Computed values

NaLuS2 in R-3m was studied in HSE06@PBE, where its computed bandgap energy equals 3.36 eV.
Measurements on SiO2 (P42/mnm) find an optical gap of 8.75 eV (single crystal, 290 K, optical absorption threshold). rutile-type SiO$_{2}$ was studied in GW (G0W0@PBE), where its computed bandgap energy equals 7.86 eV.
hexagonal W$_{2}$SSe$_{3}$ in P$\bar{6}$m2 was studied in PBE, where its computed bandgap energy equals 0.61 eV.
Within HSE06+D3(BJ), GeSiS2Se2 in C2 (C2 order with 67% unlike pairs) is found to have a computed bandgap energy of 2.87 eV.
TiRhAl2 in I4/mmm was studied in PBE, where its computed bandgap energy equals 0.00 eV.
Experiment gives GaAlO3 (alloy, R-3c) a band gap of 6.45 eV (film, XPS energy-loss onset). beta-GaAlO$_{3}$ (-3% biaxial strain in the (001) plane, other dimensions held) was studied in HSE06@PBE, where its computed bandgap energy equals 5.70 eV.
Within AM05, tetragonal YCd$_{4}$PO$_{4}$ in P4/mmm is found to have a computed bandgap energy of 0.00 eV.
In experiments on unstrained GeFe2O4 (spinel, Fd-3m), the optical gap is 2.3 eV (single crystal, approximate, optical absorption edge). Within optB86b-vdW, brunogeierite (GeFe$_{2}$O$_{4}$) (+1.5% biaxial strain in the (111) plane) is found to have a computed bandgap energy of 0.00 eV.
trigonal YScAlN$_{3}$ in P3m1 (+1% biaxial strain in the (0001) plane) was studied in GW (G0W0@PBE), where its computed bandgap energy equals 1.08 eV.
NbSeS in P-3m1 (on the lattice of MoSeS) was studied in rev-vdW-DF2, where its computed bandgap energy equals 0.00 eV.
Within PBE, rhombohedral Lu$_{2}$GaAlO$_{6}$ in R3 (on the lattice of In2GaAlO6) is found to have a computed bandgap energy of 4.11 eV.
cubic KLi$_{7}$O$_{4}$ in P$\bar{4}$3m was studied in rSCAN, where its computed bandgap energy equals 4.55 eV.